Formula	Space group	System	Functional	Remark	net spin moment [μB/atom]	expt.
cubic perovskite FeBaO3	-	at 6 gigapascals	r2SCAN+SOC	-	0.8	FeBaO3 (cubic perovskite, Pm-3m) at ambient pressure: saturation moment per atom = 0.7 μB (powder, in a saturating field, magnetisation)
CuFeN	P4/nmm, No. 129	-	DFT-r2SCAN	-	1.2	-
MoCs2OF5	I4mm, No. 107	-	r2SCAN+D3(BJ)-ATM	-	0.1	-
ZrTi2CuCd2	I4/mmm	-	HISS	doubtful: it relaxed to a cell whose proportions differ from the given one's by over 8%	0.5	-
PdNiTcSe6	P312, No. 149	-	rVV10	-	0.2	-
epsilon-tricobalt nitride	-	biaxially strained by -1.5% in the (11-20) plane	MS1	-	0.8	-
SnMn2CdO6	R3, No. 146	in the ZnMn2SnO6 lattice	DFT-HSE06	-	0.8	-
CoPt3	Pm-3m	+1.2% shear strain between [110] and [001]	DFT-r2SCAN	-	0.8	unstrained Co0.25Pt0.75 (Pm-3m): saturation moment per atom = 0.7 μB
Au5Cr	Cmmm, No. 65	in the WAu5 lattice	SCAN+rVV10	-	0.7	-
GaMn	Cmcm, No. 63	+1.2% shear, axes [100] and [010]	DFT (LDA)	-	1.3	-
VSTe	P3m1, No. 156	-	TASK	-	0.5	-
BaVF6	R-3m	-	WC	-	0.1	-
GaCoOsTi	F-43m, No. 216	in the TiFeCoGa lattice	WC	-	0.0	-
Fe5Mn	F-43m, No. 216	at 5 gigapascals	r2SCAN+rVV10	-	2.5	-
FeCa2O3	Immm, No. 71	in the Sr2FeO3 lattice	r2SCAN-L	-	0.5	-
PtNiCoFe	Pmmm, No. 47	-	PBEsol+SOC	-	1.4	PtNiCoFe (alloy, Fm-3m): saturation moment per atom = 1.452 μB (50 K, isothermal magnetization)
LiCrBr4	I-4	-	DFT-HSE06	-	0.0	-
FePdOTe	P4/nmm, No. 129	-	PBEsol+SOC	-	0.8	-
PdPt2Ni	P4/mmm, No. 123	-	DFT (LDA)	-	0.0	-
ThCr2Si2-type Ir2GdSi2	-	biaxially strained by +2% in the (001) plane	MGGAC	-	0.0	-
Al4Co2Fe	I4/mmm, No. 139	-	BEEF-vdW	-	0.0	-
GaCo4Y	F-43m, No. 216	-3% axial strain along [001] at fixed cross-section	SCAN	-	1.0	unstrained GaCo4Y (alloy, P6/mmm): saturation moment per atom = 0.7167 μB (4 K, magnetisation to 9 T)
AgCoSc2	P4/mmm, No. 123	at 6 gigapascals	DFT-r2SCAN	-	0.2	-
gupeiite (triiron silicide)	-	-	AM05	-	1.2	saturation moment per atom = 1.27 μB (D0_3, 6.5 K, bulk, prepared at 800 C)